Simulation summary

3R-CuInO2, +0.5% uniaxial strain along [0001] / GGA-PBEsol / average volume per atom 13.6 Å³ per atom [lab value: unstrained CuInO2 (R-3m): volume 13.60 Å³/atom (diffraction)]
hexagonal LaPdSi (P-6m2) / HSE / mean density of states in a window of roughly ±0.2 eV centred on E_F 0.537 states/eV per atom / mean Fermi speed 5.221 10⁵ m/s
monoclinic PtSBr2 (P2_1/m), -2% biaxial strain in the (100) plane / DFT-LDA (remark: without LO-TO splitting) / highest optical phonon frequency at Γ 395 cm^-1
TiTa2Mo3 (Cmm2) / DFT-LDA / average volume per atom 15.9 Å³ per atom